| formula | symmetry | case | method | remark | computed bandgap [eV] | observed |
|---|---|---|---|---|---|---|
| CdZnS2 | P3m1, #156 | biaxially strained by +2% in the (0001) plane | LDA | - | 1.16 | - |
| CaHfN2 | R-3m, #166 | R-3m site ordering | HLE17 | - | 1.01 | - |
| Rb2AlGaS4 | C2, #5 | - | TASK | doubtful: the cell may not be fully relaxed | 4.74 | - |
| SnSeTe | C2/m, #12 | biaxially strained by +1% in the (100) plane | HSE | - | 0.00 | - |
| Rb2SiSb2 | Ibam, #72 | biaxially strained by -0.5% in the (010) plane | r2SCAN+D3(BJ)-ATM | - | 0.82 | - |
| C3H3BrO2 | Cmc21, #36 | external pressure of 2 GPa | r2SCAN+rVV10 | - | 3.16 | - |
| palladium diphosphide | Pa-3, #205 | fixed NiP2 cell | HSE03 | - | 0.77 | unstrained PdP2 (C2/c): band gap 0.65 eV |
| KPbTa2O6 | Fm-3m, #225 | uniaxial strain ∥ [110]: +1% | GGA-PBEsol | - | 0.00 | - |
| GdNiO2 | P4/mmm | - | HSE | - | 0.00 | - |
| Mg2Ni10As3P | C2, #5 | - | optB88-vdW | - | 0.00 | - |
| ZnNbVO6 | Cm, #8 | - | HSE | - | 3.99 | - |
| LuVPO | Pmma, #51 | biaxially strained by -1% in the (100) plane | GGA-PBEsol | - | 0.00 | - |
| scheelite-type yttrium orthovanadate | - | - | HSE | - | 4.49 | YVO4 (zircon, I41/amd): band gap 3.8 eV (single crystal, optical absorption and reflectance) |
| monoclinic arsenic telluride | - | biaxially strained by -1.6% in the (100) plane | HSE06+D3 | - | 0.74 | unstrained As2Te3 (C2/m): band gap 1.0 eV (298 K) |
| Mg3N2 | P-3m1 | +1.5% biaxial strain in the (11-20) plane | HSE | - | 2.70 | unstrained Mg3N2 (anti-bixbyite, Ia-3): band gap 2.8 eV |
| WPtTe4 | P2/m, #10 | - | rev-vdW-DF2 | - | 0.00 | - |
| Ca2ZrSnO6 | Pmm2, #25 | fixed Pb2ZrSnO6 cell | HISS | - | 5.56 | - |
| C18H15NO2 | P21, #4 | - | rVV10 | doubtful: the cell isn't fully relaxed | 2.91 | - |
| K3NaNb4O12 | Im-3m | -2.4% biaxial strain in the (111) plane | M11 | - | 8.30 | - |
| Sr2Fe2CP2 | C2/m, #12 | - | r²SCAN | - | 0.00 | - |
| SrRhO6Br | P312, #149 | - | HSE | - | 2.65 | - |
| ErTl3 | Pm-3m, #221 | - | GGA-PBEsol | - | 0.00 | - |
| 2H-MoSSe | P63mc | - | rev-vdW-DF2 | - | 0.75 | MoSSe (P3m1): optical gap 1.68 eV (film, 1 layer, photoluminescence) |
| cubic spinel zinc gallate | - | biaxially strained by +1% in the (001) plane | HSE | - | 4.27 | - |